DFT results

Compound  Space group  Functional  Result  experiment
Mg<sub>4</sub>Rh<sub>3</sub>Au  R-3m  DFT-r2SCAN  ρ × λ (worst axis) 12.0 ×10⁻¹⁶ Ω m²  -
EuIn<sub>2</sub>Se<sub>2</sub>S<sub>2</sub>  Cccm  r2SCAN+rVV10  ΔH<sub>f</sub> -1.21 eV/atom  -
Ti<sub>4</sub>Rh<sub>5</sub>In  P4/mmm  DFT-r2SCAN  5p orbital population per In atom (occupied states) 2.2; barycentre of the filled part of the In 5p band referenced to the Fermi energy -4.09 eV  -
RbSnMoF<sub>6</sub>  Imma  r2SCAN+U  electron DOS effective mass 0.89 m₀; effective density of states in the conduction band at 300 K 2.1e+19 per cm³; energy of the next same-spin conduction band above the lowest conduction band 0.59 eV; effective mass of a hole (m*<sub>h</sub>) 2.3 m₀; DOS effective mass m*<sub>DOS</sub> (holes) 2.3 m₀; hole effective density of states (Nv) at 300 K 8.6e+19 per cm³  -
K<sub>2</sub>NaLaBr<sub>6</sub>  P2<sub>1</sub>/c  r2SCAN+rVV10  valence-band hole effective mass at an angle of 13° to the reciprocal axis c* 3.6 m₀; effective mass of holes in the b direction 14 m₀; valence-band hole effective mass at an angle of 13° to a 24 m₀  -
Mg<sub>2</sub>Fe<sub>3</sub>O<sub>8</sub>  C2/m  r2SCAN+U  average partial charge on magnesium by Bader partitioning 1.77 e; average partial charge on iron by Bader partitioning 1.96 e; average partial charge on oxygen by Bader partitioning -1.18 e  -
Ba<sub>2</sub>Rh<sub>2</sub>Si  C2/c  DFT-r2SCAN  Drude plasma energy ħΩ_p 2.80 eV; root mean square (RMS) electron velocity on the Fermi surface 3.55 ×10⁵ m/s; figure of merit ρ<sub>0λ</sub> 24.3 ×10⁻¹⁶ Ω m²; lowest plasma frequency ω<sub>p</sub> 1.86 eV; max. plasma freq. 3.74 eV; figure of merit ρλ along the optimal transport axis 15.0 ×10⁻¹⁶ Ω m²  -
CoFeRhO<sub>4</sub>  P4<sub>1</sub>22  r2SCAN+U  net magnetic moment μ 0.29 μB/atom  -
PdAsS  Pca2<sub>1</sub>  DFT-r2SCAN  cell volume per atom 17.9 Å³ per atom  PdAsS (P213): volume = 17.56 Å³/atom (diffraction)
TlCuSn<sub>2</sub>S<sub>4</sub>  Cmcm  DFT-r2SCAN  Tl 6s contribution to N(E<sub>F</sub>) in states per eV per Tl atom 0.002; Tl 6p contribution to N(E<sub>F</sub>) in states per eV per Tl atom 0.015; Cu 3d contribution to N(E<sub>F</sub>) in states per eV per Cu atom 0.043; Sn 5s contribution to N(E<sub>F</sub>) in states per eV per Sn atom 0.074; Sn 5p contribution to N(E<sub>F</sub>) in states per eV per Sn atom 0.025; S 3p contribution to N(E<sub>F</sub>) in states per eV per S atom 0.071  -
Cu14ZnGa  Amm2  DFT-r2SCAN  ΔH<sub>f</sub> -0.03 eV/atom  -
Zr6In2S  Fm-3m  DFT-r2SCAN  4d orbital population per Zr atom (occupied states) 3.1; normalized first moment of the occupied Zr 4d projected density of states about the VBM -1.52 eV; 5s orbital population per In atom (occupied states) 1.2; normalized first moment of the occupied In 5s projected density of states about the VBM -5.83 eV; 5p orbital population per In atom (occupied states) 2.5; normalized first moment of the occupied In 5p projected density of states about the VBM -2.02 eV  -
Ni<sub>3</sub>RhSi<sub>2</sub>  Pmc2<sub>1</sub>  DFT-r2SCAN  Drude plasma energy ħΩ_p 2.91 eV; root mean square (RMS) electron velocity on the Fermi surface 3.54 ×10⁵ m/s; figure of merit ρ<sub>0λ</sub> 22.6 ×10⁻¹⁶ Ω m²; lowest plasma frequency ω<sub>p</sub> 2.11 eV; max. plasma freq. 3.58 eV; figure of merit ρλ along the optimal transport axis 16.1 ×10⁻¹⁶ Ω m²  -
Fe<sub>2</sub>PtGa  P4/mmm  DFT-r2SCAN  interband ε<sub>2</sub> at 3 eV 13; interband ε<sub>2</sub> at 5 eV 11  -
C<sub>12</sub>H<sub>12</sub>Cl<sub>3</sub>N<sub>2</sub>Sb  P-1  r2SCAN+rVV10  bulk modulus 17 GPa  -
FeSc4Br5  P42/nnm  r2SCAN+rVV10  3d orbital population per Fe atom (occupied states) 6.9; normalized first moment of the occupied Fe 3d projected density of states about the VBM -1.26 eV; 3d orbital population per Sc atom (occupied states) 1.8; normalized first moment of the occupied Sc 3d projected density of states about the VBM -1.97 eV; 4p orbital population per Br atom (occupied states) 5.4; normalized first moment of the occupied Br 4p projected density of states about the VBM -5.01 eV  -